Experimentally, Ti3Ga (P63/mmc) has a volume of 16.54 Å³/atom (diffraction). Calculations on D019 Ti3Ga (P6_3/mmc) with PBE yield a volume of 16 Å³/atom. With r²SCAN, we obtain for SnGe3Te4 (C2/m) (uniaxial [100] strain of -1.2%) a volume of 28 Å³/atom. With PBEsol, we obtain for Hf2Nb3N5 (R-3m) a volume of 11 Å³/atom. With PBEsol, we obtain for GeSc2SeTe3 (Imm2) (uniaxial [001] strain of +3%) a volume of 27 Å³/atom. With PET-OMat-S (machine-learned potential), we obtain for Hf2ZrCN2 (C2/m) (Immm configuration) a volume of 12 Å³/atom. As measured, Sb2S3 (Pnma) has a volume of 24.25 Å³/atom (diffraction). With PBE+D3(BJ), we obtain for antimony trisulfide (Sb2S3) (R-3m) a volume of 24 Å³/atom. Calculations on SiGe (Pmm2) with PET-MAD-S 1.6 (machine-learned potential) yield a volume of 21 Å³/atom. With PET-OMat-S (machine-learned potential), we obtain for CdZnSSe (R3m) (-1% biaxial strain in the (0001) plane) a volume of 25 Å³/atom.